Computed values

| Formula | Space group | System | Theory | Volume [Å³ per atom] | lab value |
|---|---|---|---|---|---|
| β-Si₃N₄ | #176 | starting from the P63 structure | DFT-PBE | 10.6 | volume = 10.40 Å³/atom (295 K, diffraction) |
| Sr₂ZnN₂ | #139 | -2% (100) biaxial strain | DFT-PBEsol | 18.1 | unstrained Sr2ZnN2 (I4/mmm): volume = 19.24 Å³/atom (diffraction) |
| WSTe | #6 | +1% (001) biaxial strain | rev-vdW-DF2 | 22.2 | - |
| ordered Hf₀.₅Zr₀.₅NbO₄ | #115 | - | DFT-PBE | 11.1 | - |
| 2H-WSe₂ | - | uniaxial strain ε = +1.6% along [1-100] | vdW-DF-cx | 20.4 | unstrained WSe2 (P63/mmc): volume = 20.26 Å³/atom (diffraction) |
| CdZrO₃ | #161 | - | DFT-PBEsol | 12.9 | - |
| ordered Zr₀.₂₅Hf₀.₇₅N | #65 | - | PET-OMat-S (machine-learned potential) | 11.8 | - |
| ordered Sn₀.₅Si₀.₁₂₅Ge₀.₃₇₅ | #156 | -1.5% (0001) biaxial strain | PET-MAD-S 1.6 (machine-learned potential) | 28.0 | - |
| MgSb₂TiS₆ | #146 | - | DFT-PBEsol | 21.5 | - |
| ordered Ga₀.₆Al₀.₄As | #160 | - | DFT-PBE | 23.7 | - |
| K2Sn2O3 | I213 | +0.8% biaxial strain in the (111) plane | DFT-PBEsol | 20.8 | unstrained K2Sn2O3 (R-3m): volume = 21.28 Å³/atom (diffraction) |
| MgZnO2 | P3m1 | +0.5% biaxial strain in the (0001) plane | rigid-ion Morse (force field) | 11.9 | - |